| formula | symmetry | case | method | remark | calculated band gap [eV] | experimental value |
|---|---|---|---|---|---|---|
| KTaAs<sub>2</sub> | I-42d | - | hybrid DFT (HSE06) | - | 0.99 | - |
| Hf3PtSe8 | P-3m1 | +0.8% biaxial strain in the (0001) plane | HSE06+D3(BJ) | - | 0.36 | - |
| vacancy-ordered double perovskite Cs<sub>2</sub>TeI<sub>6</sub> | - | - | GLLB-SC | - | 2.59 | optical gap = 1.52 eV (optical) |
| Al<sub>4</sub>AsP<sub>3</sub> | P3m1 | - | WC | - | 1.56 | - |
| V3Al | Pm-3n | +1.5% uniaxial strain along [110] | mBEEF | doubtful: the cell isn't fully relaxed | 0.00 | unstrained V3Al (A15, Pm-3n): band gap = 0 eV (a metal, no gap) |
| ZrTi<sub>3</sub>O<sub>2</sub>S<sub>2</sub> | P3m1 | - | HSE12s | - | 0.00 | - |
| Ti<sub>2</sub>AuAg<sub>3</sub> | P4mm | in the unit cell of Sc<sub>2</sub>AuAg<sub>3</sub> | hybrid DFT (HSE06) | - | 0.00 | - |
| MnRh2Al3 | P4/mmm | - | PBEsol+SOC | - | 0.00 | - |
| TeS2 | R-3m | +2.4% uniaxial strain along [11-20] | HSE06+D3 | - | 0.56 | - |
| In<sub>2</sub>Al<sub>2</sub>N<sub>3</sub>As | Pmm2 | - | LAK | - | 0.00 | - |
| TaCu<sub>3</sub> | P4/mmm | in the unit cell of FeCu<sub>3</sub> | PBEsol+SOC | - | 0.00 | - |
| Li<sub>3</sub>Zn | I4/mmm | - | DFT (r2SCAN) | - | 0.00 | - |
| InNi₄Nd | F4̄3m | - | PBEsol+SOC | - | 0.00 | - |
| CoAsO<sub>4</sub> | C2/m | -2.4% (100) biaxial strain | HISS | - | 5.62 | - |
| Ni2AuPb | Fm-3m | - | rSCAN | - | 0.00 | - |
| SnGe3S8 | P-4 | - | hybrid DFT (HSE06) | - | 3.40 | - |
| K<sub>2</sub>Pt | Fm-3m | - | DFT (LDA) | - | 1.54 | - |
| WAs<sub>2</sub> | P6<sub>4</sub>22 | - | v2-sregTM | - | 0.00 | - |
| Mg<sub>2</sub>ZnN<sub>2</sub> | I4/mmm | -2.4% (100) biaxial strain | hybrid DFT (HSE06) | - | 1.04 | - |
| VS<sub>2</sub> | P4<sub>2</sub>/mnm | - | PBEsol+SOC | - | 0.00 | - |
| Ag<sub>2</sub>HgSnSTe<sub>3</sub> | Cm | under 4 GPa | hybrid DFT (HSE06) | - | 0.89 | - |
| BaCu4As2 | R-3m | - | DFT (r2SCAN) | - | 0.00 | - |
| wurtzite CdO | - | under uniaxial strain of -1% in the [1-100] direction | PBE0 | - | 1.75 | unstrained CdO (rock-salt, Fm-3m): band gap = 0.8 eV (298 K, indirect) |
| InPO<sub>4</sub> | I4<sub>1</sub>/amd | - | hybrid DFT (HSE06) | - | 5.14 | InPO4 (orthorhombic, Cmcm): band gap = 4.5 eV |
| 8H-ZnS | - | -0.8% (11-20) biaxial strain | DFT-PBEsol | - | 2.12 | unstrained ZnS (8H, P63mc): band gap = 3.83 eV |
| MgSbSe<sub>2</sub>Br | C2/m | - | hybrid DFT (HSE06) | - | 2.22 | - |
| Cu<sub>2</sub>InAlSe<sub>3</sub>S | P1 | - | hybrid DFT (HSE06) | - | 1.64 | - |
| epsilon-HfH<sub>2</sub> | - | - | DFT (r2SCAN) | - | 0.00 | - |
| Mg<sub>2</sub>Cd<sub>2</sub>STe<sub>3</sub> | Cm | ε<sub>biax</sub> = -3.6% in the (001) plane, all other strains zero | hybrid DFT (HSE06) | - | 2.16 | - |
| AgGaSe2O8 | C2/m | - | DFT (r2SCAN) | - | 1.63 | - |
| MgZnSi | F-43m | - | DFT (r2SCAN) | - | 0.00 | - |
| NaZnCdAlSe<sub>3</sub>S | P1 | - | hybrid DFT (HSE06) | - | 2.62 | - |